Computed values

## KFe2InO5 in C2/c
r2SCAN+U results
mean atomic volume: 13.3 A^3/atom

## NaV2O4 in I41/amd
DFT-r2SCAN results
mean atomic volume: 11.1 A^3/atom
experimental value: NaV2O4 (C2/c): volume = 11.58 Å³/atom (293 K, diffraction)

## Li2LuScO4 in I-4m2
DFT-r2SCAN results
mean atomic volume: 11.0 A^3/atom

## CsCu2Se2 in C2/m
r2SCAN+rVV10 results
mean atomic volume: 23.6 A^3/atom

## KCrN2H2 in R-3m
DFT-r2SCAN results
mean atomic volume: 9.9 A^3/atom

## monoclinic cadmium orthotellurate
r2SCAN+rVV10 results
mean atomic volume: 12.4 A^3/atom

## CaY3H6 in R-3m, no spin
DFT-PBE results
mean atomic volume: 14.5 A^3/atom

## ordered LaHg1.5Cd0.5 in P6/mmm, no. 191
DFT-r2SCAN results
mean atomic volume: 26.7 A^3/atom